Calculated properties

Within DFT-LDA, a sheet of TaNbCSe2 (bilayer, 180° twist, Se on top of Nb) (remark: doubtful) is found to have a workfunction of 5.28 eV.

Within MACE-MPA-0 (machine-learned potential), Mn5Fe (Cmmm) is found to have a Debye temperature from elastic constants of 433.8 K.

MnFeIr4Co2 (Pmmm) (1 + 1 superlattice) was studied in r²SCAN+rVV10 (remark: doubtful), where its formation enthalpy equals -0.05 eV/atom.

Within DFT (PBEsol), Nb4PdIn (Cmmm) is found to have a mean density of states in a window of roughly ±0.4 eV centred on E_F of 0.738 states/eV per atom.

Within PET-OMAD-S (machine-learned potential), Ba2Ca2SeSTe2 (Pm) (1/1 superlattice) is found to have a G_VRH of 23.50 GPa, a VRH Young's modulus of 58.99 GPa, a largest normal-mode wavenumber at the simulation cell's Brillouin-zone center of 204.1 cm⁻¹, a Poisson's ratio ν_H in the Hill approximation of 0.255, a longitudinal acoustic velocity (polycrystalline average) of 3.916 km s⁻¹ and an aggregate shear-wave velocity V_S of 2.246 km s⁻¹.

LaRu2AsSi (I4mm) was studied in PBEsol+DMFT, where its largest long-lived d-shell local moment in the paramagnetic state equals 0.071 Bohr magnetons, its largest instantaneous d-shell moment m_inst equals 1.450 Bohr magnetons and its mass enhancement m*/m equals 1.079.

Cu2CrSbTe4 (R-3m) (2/2 superlattice) was studied in MACE-MPA-0 (machine-learned potential), where its formation enthalpy equals 0.05 eV/atom.

Within G0W0+BSE, K2BrCl (P4/mmm) (3 + 3 superlattice) is found to have an index of refraction at 589 nm (excitons included) of 1.618.

Within optB88-vdW, MgCdTe2 (P4/mmm) (1 + 1 superlattice) is found to have a mean density of states in a window of roughly ±0.4 eV centred on E_F of 0.360 states/eV per atom.

Al2SeSBrCl (Pm) (2 + 2 superlattice) was studied in CAM-B3LYP, where its extinction coefficient at 589 nm equals 0.000.

BaSrCd2Bi2H2 (P4mm) (1/1 superlattice) was studied in rev-vdW-DF2, where its optical absorption threshold at 10 per micron equals 1.458 eV, its reflectance at 589 nm equals 50.47 %, its index of refraction at 589 nm equals 4.882, its index of refraction at 193 nm equals 0.795 and its extinction coefficient at 193 nm equals 1.667.

CrMoGe2O4 (R-3m) (1/1 superlattice) was studied in BEEF-vdW (remark: doubtful: it includes the strain energy of another functional's geometry), where its formation enthalpy equals -1.33 eV/atom.

Within MS-B86bl, TiCr2 (Fd-3m) is found to have a formation enthalpy of 0.00 eV/atom.

Within PET-OMat-S (machine-learned potential), SrCaMgH6 (P3m1) (1/1 superlattice) is found to have a G_VRH of 32.74 GPa, a VRH Young's modulus of 79.91 GPa, a largest normal-mode wavenumber at the simulation cell's Brillouin-zone center of 1325 cm⁻¹, a Poisson's ratio ν_H in the Hill approximation of 0.220, a longitudinal acoustic velocity (polycrystalline average) of 5.956 km s⁻¹ and an aggregate shear-wave velocity V_S of 3.567 km s⁻¹.

Y2Ag2SiGe (P-3m1) (2/2 superlattice) was studied in PET-MAD-S 1.6 (machine-learned potential), where its formation enthalpy equals -0.64 eV/atom.

Ti2TaNbC3 (Cm) (1/1 superlattice) was studied in r2SCAN meta-GGA, where its formation enthalpy equals -0.88 eV/atom.

Within SCAN, WN2 (tungsten dinitride) (P-6m2) is found to have a volume per atom of 9.5 Å^3/atom. Experiment gives WN2 (R-3m) a volume of 13.18 Å³/atom (diffraction).

Zn2STe (I-42d) was studied in DFT (PBEsol), where its volume per atom equals 23.2 Å^3/atom.

TaNbS4 (P3m1) (2 + 2 superlattice) was studied in r²SCAN+D3(BJ), where its mean density of states in a window of roughly ±0.4 eV centred on E_F equals 0.540 states/eV per atom.

HgGeS (Pmmn) was studied in r2SCAN meta-GGA (remark: doubtful: it relaxed to a cell whose proportions differ from the given one's by over 8%), where its CBM effective mass equals 0.28 m_e.

Within r2SCAN meta-GGA, ordered Zr0.5Ti0.5Pd2 (Cmmm) is found to have a volumetric mass density of 9.612 g/cm^3, an average distance from each atom to its closest neighbor of 2.747 angstrom, a unit cell dimension a of 4.752 angstrom, a unit-cell parameter b of 8.662 angstrom, a length of lattice vector c of 4.741 angstrom and an average distance between Pd and its 10 nearest neighbours of 2.806 angstrom.

Within DFT (PBEsol), GdVO4 (gadolinium vanadate) (I4_1/amd) is found to have a highest spin moment of any atom of 6.876 Bohr magnetons.

MgCoPtIn (P4/mmm) (2/2 superlattice) was studied in DFT (PBEsol), where its volume per atom equals 15.1 Å^3/atom.

AcHClI (R3m) was studied in rVV10, where its B_0 equals 26 GPa.